DFT results

PBEsol gives Ba2LuBiO6 [P4/mmm] (P4/mmm ordered phase, 67% dissimilar pairs) an atomic volume of 15.5 Å3/atom.
HSE06 gives Si2Ge3 [R3m] (at 3 GPa) a lattice constant a of 3.898 Å, a c lattice constant of 47.66 Å, a calculated density of 4.354 g/cm³, an average nearest-neighbor distance of 2.371 Å, a shortest Ge nearest-neighbour distance of 2.376 Å and a longest Ge bond length in the first coordination shell of 2.430 Å.
HSE06+D3(BJ) gives C7H4Br2Se [P21/m] an atomic volume of 14.2 Å3/atom.
PBEsol predicts that AgCd2AlSe4 [P1] (P1 ordered phase, 58% dissimilar pairs) has an energy relative to the Cm ordering of -9.039 meV per atom.
r2SCAN gives CoPt4Ge3 [I4/mmm] an electronic density of states near the Fermi level (within about 0.4 eV) of 0.427 states/eV per atom, an ω_max(Γ) of the simulation cell of 209.2 cm⁻¹ and a largest atomic spin magnetic moment of 1.933 Bohr magnetons.
PBEsol gives Au2Ga [P63/mmc] a formation enthalpy of -0.10 eV atom⁻¹.
Measurements on C16H12N8S2 (P-1) find a volume of 10.72 Å³/atom (153 K, diffraction). HSE06+D3 predicts that C16H12N8S2 [P-1] has an atomic volume of 10.5 Å3/atom.
PBEsol gives Rh10SiGe5 [Pm] a theoretical E_gap of 0.00 eV.
optB88-vdW gives Ag2Zn2AlGaS6 [P1] a theoretical min. direct gap of 1.020 eV.
r2SCAN predicts that Ni2CoGe [F-43m] has a formation enthalpy of -0.06 eV atom⁻¹.
r2SCAN predicts that YNi2B2C (yttrium nickel borocarbide) [I4/mmm] (+4.5% shear, axes [001] and [100]) has an average nearest-neighbor distance of 1.849 Å, a shortest Ni nearest-neighbour distance of 2.060 Å and a longest Ni bond length in the first coordination shell of 2.095 Å.
HISS gives AlB4NP4 [R3m] (under 5 GPa pressure) an atomic volume of 11.4 Å3/atom.